Simulation summary

SrHfCO [R3m], -0.8% biaxial strain in the (0001) plane | GGA-PBEsol | strain energy 1.840 meV/atom | average in-plane stress (σ_xx + σ_yy)/2 (tensile > 0) -2.531 GPa
Mg3PAs [Pmm2], +3% biaxial strain in the (010) plane | r²SCAN+D3(BJ) | strain energy 14.17 meV/atom | average in-plane stress (σ_xx + σ_yy)/2 (tensile > 0) 3.238 GPa
Hf2FeLiO6 [Amm2, orthorhombic] | GGA-PBEsol (remark: not the ground state; doubtful) | average electron effective mass 3.62 m0
PtPdSi2 [Cc] | PET-OMat-S (machine-learned potential) | Voigt–Reuss–Hill shear modulus 62.08 GPa | isotropic Young's modulus in the Voigt–Reuss–Hill (VRH) scheme 164.8 GPa | highest zone-center phonon frequency of the computed cell 392.4 cm^-1 | energy relative to the P21/m ordering 1.970 meV/atom
Bi2S3, sheet, using the Bi2Se3 cell parameters | LDA | electron affinity 5.93 eV
W3MoSe8 [Imm2], +0.5% biaxial strain in the (001) plane | optB88-vdW | theoretical minimum vertical band gap 1.198 eV
Mn2Zn2Nb2O9 [P-3c1] | PBE+U | magnetic moment per atom 0.00 μ_B/atom
ordered Sn0.5Ge0.5O2 [Cmmm, orthorhombic], +1.5% axial strain in the [100] direction | PET-MAD-S 1.6 (machine-learned potential) (remark: without LO-TO splitting) | highest Γ-point phonon frequency 792 cm^-1
phosgenite-type Pb2CO3Br2, pressurized to 5 GPa | GGA-PBEsol | reciprocal of the direction-averaged inverse hole effective mass 0.690 m0
NbTiGe2 [Amm2, orthorhombic] | GGA-PBEsol (remark: doubtful) | length of lattice vector c 5.034 Å
SnZnCu2O4 [P4mm, tetragonal], pressurized to 3 GPa | r²SCAN+D3(BJ) | V/N 12.6 Å3/atom
B1 ScSb | GGA-PBE | ρ 5.452 g/cc | mean nearest-neighbor separation 2.939 Å | length of lattice vector a 5.878 Å | average Sb-site bond length (6 nearest neighbors) 2.939 Å; vs experimental value: a = 5.859 Å (NaCl type)
α-Li3N, (0001) biaxial strain, ε_∥ = +1%, ε_⊥ = 0 | PET-OMAD-S+D3(BJ) (machine-learned potential) | strain energy 0.988 meV/atom | average in-plane stress (σ_xx + σ_yy)/2 (tensile > 0) 1.548 GPa
Sr2BiNbO6 [P4/mmm] | WC | V/N 15.2 Å3/atom
Ruddlesden-Popper Sr2ZrO4 [I4/mmm], +2.4% biaxial strain in the (001) plane | rigid-ion Morse (force field) | strain energy 16.06 meV/atom | average in-plane stress (σ_xx + σ_yy)/2 (tensile > 0) 6.361 GPa
ZnTe [F-43m, cubic], (001) in-plane biaxial strain of +2% | GGA-PBE | lowest zone-centre optic mode frequency (negative when imaginary) 181.0 cm^-1
MoNbS3Se [P3m1, trigonal], pressurized to 1 GPa | LDA | theoretical bandgap energy 0.00 eV
Heusler SnMnNi2 [Fm-3m, cubic] | GGA-PBEsol | length of lattice vector a 5.962 Å | ρ 9.123 g/cc | mean nearest-neighbor separation 2.581 Å; vs experimental value: a = 6.059 Å (D0_3)
BaPbZr2O6 [Cm] | HSE06@PBE | theoretical minimum vertical band gap 5.114 eV
PbGeTi2O6 [I4mm, tetragonal] | GW (G0W0 from PBE) | theoretical bandgap energy 2.81 eV
Hf2SrBaO6 [Pmm2, orthorhombic], pressurized to 3 GPa | GLLB-SC (remark: doubtful) | reciprocal of the direction-averaged inverse hole effective mass 1.674 m0
PbMgPAs [R3m, rhombohedral] | GGA-PBEsol | theoretical bandgap energy 0.00 eV
InCuNi [P3m1, trigonal] | LDA | density of states within about 0.2 eV of the Fermi energy 0.500 states/eV per atom | avg. Fermi velocity v_F 5.918 10⁵ m/s
SbBN2 [Cmm2] | rev-vdW-DF2 | formation energy 0.24 eV atom⁻¹
CdSnSSe, sheet | HSEsol | theoretical minimum vertical band gap 1.090 eV
VIrSr2O6 [I4/m, tetragonal], (110) in-plane biaxial strain of +2% | GGA-PBE | theoretical minimum vertical band gap 0.176 eV
BP [P-6m2, hexagonal], (0001) biaxial strain, ε_∥ = +2%, ε_⊥ = 0 | LDA (VWN) | theoretical minimum vertical band gap 0.757 eV; vs experimental value: BP (F-43m): smallest direct gap = 4.25 eV (film, photo- and electroreflectance)
tetragonal ZrO2, (001) in-plane biaxial strain of +1% | GGA-PBE | V/N 11.7 Å3/atom; vs experimental value: unstrained ZrO2 (P42/nmc): volume = 11.16 Å³/atom (diffraction)
Ti2SrCaO6 [P4/mmm, tetragonal] | GGA-PBE | ρ 4.435 g/cc | mean nearest-neighbor separation 2.109 Å | length of lattice vector a 3.911 Å | length of lattice vector c 7.819 Å | average Ca-site bond length (12 nearest neighbors) 2.745 Å
Ti2HfBaO7 [Imma, orthorhombic], pressurized to 16 GPa | HSE06 | theoretical minimum vertical band gap 4.244 eV
Mg2HfSiO6 [R3] | GW (G0W0 from PBEsol) | theoretical bandgap energy 6.95 eV
SnZnCdO4 [Imma, orthorhombic] | GGA-PBEsol | length of lattice vector a 6.171 Å | lattice constant b 6.414 Å | length of lattice vector c 9.069 Å | ρ 6.670 g/cc | mean nearest-neighbor separation 2.055 Å | min. O–1NN distance 1.974 Å